First-principles data

Crystal & Symmetry & System & experiment & Functional & Remark & Average volume per atom [Å³ per atom] \\
\hline
ZnCl2 & I-42d & - & ZnCl2 (P21/c): volume 25.10 Å³/atom (diffraction) & PET-MAD-S 1.6 (machine-learned potential) & - & 26.1 \\
Bi1 Cs2 F5 O1 & I4mm & - & - & MACE-MPA-0 (machine-learned potential) & doubtful: it relaxed to a cell whose proportions differ from the given one's by over 8% & 23.6 \\
Al4 W1 & I4/m & - & - & MACE-MPA-0 (machine-learned potential) & - & 14.6 \\
Li2 W3 & I4/mmm & - & - & r2SCAN & - & 15.9 \\
Mg3Mn2HgTe6 & P3m1 & - & - & HSE06 & not the ground state & 33.7 \\
half-Heusler TiPtGe & F-43m & +1.6% biaxial strain in the (001) plane & - & mBEEF & - & 17.5 \\
VWSe2Te2 & P-6m2 & - & - & rVV10 & - & 23.8 \\
hexagonal close-packed Pd & - & - & Pd (Fm-3m): volume 14.75 Å³/atom (diffraction) & N12 & - & 14.9 \\
Cu1 O1 & P42/mmc & - & Cu1 O1 (C2/c): volume 10.13 Å³/atom (diffraction) & SCAN+rVV10 & - & 10.7 \\
As2 Ga3 P2 Sb1 & P3m1 & at 4 GPa & - & r2SCAN & - & 22.7 \\
Ge3 Pt1 Sr1 & I4mm & +1.2% uniaxial strain along [001] & - & r2SCAN & - & 20.7 \\
Al2 B4 Hf3 & R32 & -1.6% uniaxial strain along [1-100] & - & PBEsol & - & 12.1 \\
Ge3 Si2 Sn1 & Cm & -2% biaxial strain in the (001) plane & - & rVV10 & - & 24.4 \\
BeH2 & I-42d & - & BeH2 (Ibam): volume 8.09 Å³/atom (diffraction) & B1WC & - & 7.6 \\
As2 Cd1 Pb1 & P-4m2 & - & - & PET-OMAD-S (machine-learned potential) & - & 29.4 \\
Al1 K1 O4 Si1 & I-4 & - & Al1 K1 O4 Si1 (P63): volume 14.32 Å³/atom (diffraction) & WC & - & 15.5 \\
ZrTa3Al2 & Fmm2 & - & - & HSE06 & - & 17.8 \\
Al1 In4 P4 Sb1 & Imm2 & - & - & r2SCAN+D3(BJ) & - & 25.9 \\
InGaAs2 & P3m1 & - & - & PET-MAD-S 1.6 (machine-learned potential) & - & 25.6 \\
F2 O6 Sb2 Zr1 & P-3m1 & - & - & r2SCAN+D3(BJ) & - & 14.8 \\
C3 Ru2 Ti2 & C2/m & - & - & r2SCAN & - & 11.3 \\
Ag1 Mg1 Sn2 Sr1 & I-4m2 & +3% uniaxial strain along [001] & - & PBEsol+D3(BJ) & - & 24.8 \\
WC-type NbN & - & - & volume 10.44 Å³/atom (diffraction) & rMS-RPBEl & - & 10.9 \\
Sr4Br3Cl5 & Pm & - & - & TM & - & 31.3 \\
Cu1 Mg1 Ru1 Zr1 & P4mm & - & - & TM & - & 16.3 \\
Cd5 S1 Te4 & Imm2 & - & - & Stillinger-Weber (force field) & - & 31.9 \\
Nb & Im-3m & +0.75% uniaxial strain along [001] & unstrained Nb (Im-3m): volume 18.07 Å³/atom (diffraction) & PET-MAD-S 1.6 (machine-learned potential) & - & 18.3 \\
Ga1 S1 Sb3 Te5 & R3m & at 4 GPa & - & r2SCAN+rVV10 & - & 27.2 \\
K2AcLuSe4 & P2/m & - & - & r2SCAN & - & 31.4 \\
ZnGePAs & R3m & at 4 GPa & - & r2SCAN & - & 20.3 \\
Cu1 Mg1 Ni1 & Imma & - & - & r2SCAN & - & 13.4 \\
CaF2 & Fm-3m & - & volume 13.59 Å³/atom (diffraction) & LDA & - & 12.7 \\